compound & space group & case & functional & remark & result & experiment \\
\hline
La3IrO6 & R-3 & (21-34) surface & r²SCAN & - & surface energy σ 1.05 J m⁻² & - \\
gadolinium manganese oxide Gd$_2$Mn$_2$O$_7$ & Ima2 & - & r²SCAN & - & B$_0$ 188 GPa & - \\
magnesium beryllium telluride MgBe$_2$Te$_3$ & Cmc2$_1$ & start: r²SCAN, carriers: holes & G0W0@r²SCAN, with spin-orbit coupling where it matters, at 300 K & - & hole DOS effective mass (G0W0) 0.56 m_e & - \\
Ta$_2$Si$_2$N$_5$ & P6$_3$/mmc & - & r²SCAN & - & B$_0$ 118 GPa & - \\
zirconium carbide Zr$_{32}$C$_{31}$ & Pm$\bar{3}$m & (100) face & r²SCAN & on the Zr8C7 side of (100), next to Zr & E$_{FS}$(H$_2$ dissociation, adjacent fragments, r²SCAN) -1.43 eV & - \\
magnesium cadmium titanium oxide Mg$_6$Cd$_4$Ti$_8$O$_9$ & P$\bar{3}$m1 & - & r²SCAN & - & V/N 12.5 A^3/atom & - \\
ZrSnB$_2$O$_6$ & R$\bar{3}$ & - & r²SCAN+rVV10 & - & enthalpy of formation -2.66 eV atom⁻¹ & - \\
CdLaAsSe & Pmmn & - & DD-r²SCANH with spin-orbit coupling & - & smallest vertical gap relative to the band gap E$_g$, both from DD-r2SCANH 0.20 eV & - \\
rock-salt cerium nitride & - & - & r²SCAN & - & B$_0$ 123 GPa & bulk modulus 153 GPa (X-ray diffraction under pressure) \\
nickel indium telluride NiInTe$_4$ & P2/m & - & r²SCAN+rVV10 & - & net magnetization 0.00 μB/atom & - \\
Al2Te3 & Cc & (201) surface & r²SCAN+rVV10 & - & surface energy σ 0.44 J m⁻² & - \\
iron diboride (FeB$_2$) & Pnma & - & r²SCAN & - & D$_{calc}$ 6.06 g/cc; energy relative to competing phases 40 meV/atom; energy of cohesion 5.80 eV atom⁻¹ & - \\
lithium tetrabromopalladate(II) (Li$_2$PdBr$_4$) & Cmce & - & G0W0 with spin-orbit coupling & - & calculated energy band gap 1.93 eV & - \\
palladium(II) selenide (PdSe) & P4$_2$/mmc & - & r²SCAN+rVV10 & - & enthalpy of formation -0.32 eV atom⁻¹ & - \\
TlGeTa$_2$Te$_2$ & P6$_3$/mmc & - & r²SCAN+rVV10 & - & enthalpy of formation -0.20 eV atom⁻¹ & - \\
ReOsSi2P & Pbcn & (211) surface & r²SCAN & - & surface energy σ 2.14 J m⁻² & - \\
Zr3Ir3GaSi2 & P-62m & - & PBEsol & - & modulus of rigidity 107 GPa; E-modulus 276 GPa & - \\
aluminum vanadium oxide Al$_3$VO$_6$ & P2/c & - & r²SCAN+U & - & D$_{calc}$ 4.24 g/cc; energy relative to competing phases 24 meV/atom & - \\
Cs-Li-Sn compound CsLiSn$_2$ & P6$_3$/mmc & - & r²SCAN+rVV10 & - & modulus of rigidity 8 GPa; E-modulus 20 GPa & - \\
ScNiAl2 & Cmcm & - & r²SCAN & - & modulus of rigidity 73 GPa; E-modulus 180 GPa & - \\
hafnium tin oxide HfSn$_3$O$_8$ & P2/m & (100) face & r²SCAN & - & surface energy σ 1.48 J m⁻² & - \\
magnesium cobalt gallium oxide MgCoGaO$_4$ & Imma & - & HSE06 & - & calculated energy band gap 3.44 eV & - \\
K2BeSiS4 & P2/c & - & r²SCAN & - & modulus of rigidity 11 GPa; E-modulus 27 GPa & - \\
beryllium vanadium oxide Be$_2$V$_2$O$_7$ & C2/c & - & r²SCAN+rVV10 & - & V/N 10.6 A^3/atom & - \\
potassium hydrosulfide (KSH) & P2$_1$/m & - & r²SCAN & - & self-trapped hole (STH) binding energy 0.59 eV; energy of the self-trapped hole level above the valence band maximum 2.42 eV & - \\
Co$_2$SeS$_3$ & P2$_1$2$_1$2$_1$ & - & r²SCAN & - & D$_{calc}$ 5.41 g/cc; energy of cohesion 3.88 eV atom⁻¹; DOS at the Fermi level 0.283 per eV per atom & - \\
Ca$_4$Li$_4$Si$_2$S$_5$ & P$\bar{3}$m1 & (01$\bar{1}$3) face & r²SCAN & - & surface energy σ 0.58 J m⁻² & - \\
CsSbO2 & C2/c & - & r²SCAN+rVV10 & - & net magnetization 0.00 μB/atom & - \\
Fe5Co2Al & Pmma & - & r²SCAN & - & enthalpy of formation -0.18 eV atom⁻¹ & - \\
Nb & Im-3m & - & r²SCAN, for its lowest face & - & specific surface energy 2.21 J m⁻²; electron work function 4.58 eV & work function 3.99 eV (bcc, thermionic) \\
mercury zinc selenide Hg$_3$ZnSe$_4$ & I$\bar{4}$2m & - & HSE06 & - & enthalpy of formation -0.45 eV atom⁻¹ & - \\
thallium silver titanium telluride Tl$_2$Ag$_2$TiTe$_4$ & P4$_2$/mcm & neutral vacant Ag site (VAg), Ag-rich & r²SCAN & - & E$_f$ 0.74 eV & - \\